| compound | symmetry | case | theory | remark | calculated electronic band gap [eV] | measured |
|---|---|---|---|---|---|---|
| MgSiO3 | C2/m | - | revPBE | - | 4.05 | MgSiO3 (enstatite, Pbca): band gap = 8.8 eV (300 K, normal-incidence specular reflectance) |
| monoclinic BiNa$_{2}$SbS$_{3}$Te | Cm | superlattice period 1 + 1 | DFT (LDA) | - | 0.69 | - |
| anatase TiO$_{2}$ | I4$_{1}$/amd | - | DFT (LDA) | - | 2.01 | band gap = 3.2 eV (anatase, bulk value) |
| rhombohedral ordered CsCdBr$_{1.5}$Cl$_{1.5}$ | R-3m | superlattice period 1 + 1 | HSE06@PBE | - | 2.13 | - |
| CsCl-type AgLi | - | - | DFT (LDA) | - | 0.00 | - |
| tetragonal ordered Cd$_{0.5}$Zn$_{0.5}$Se$_{0.5}$S$_{0.5}$ | P-4m2 | superlattice period 4 + 4 | HSE06@PBE | - | 1.77 | Cd0.5Zn0.5Se0.5S0.5 (wurtzite, P63mc): band gap = 2.45 eV (film, 300 K, optical transmission) |
| GeSSe | - | sheet | HSE03 | - | 0.58 | - |
| cubic AlSbO$_{3}$ | Pm-3m | - | mBJ | - | 1.80 | - |
| InGaSe2 | - | sheet, two layers, turned 180°, Se over a hollow | HSEsol | - | 1.69 | - |
| monoclinic zirconium tungsten tin sulfide ZrWSn$_{2}$S$_{8}$ | C2/m | - | HSE03 | - | 0.00 | - |
| GeBi$_{2}$SeTe$_{3}$ | - | 2D sheet, bilayer, 180° twist, Te on top of Se | DFT-HSE06 | doubtful: the step to a band edge, which was taken from another method's bands, may not hold here | 0.00 | - |
| monoclinic ordered In$_{0.75}$Al$_{0.25}$As$_{0.5}$P$_{0.5}$ | Cm | superlattice period 2 + 2 | GW (G0W0 from PBE) | - | 1.20 | - |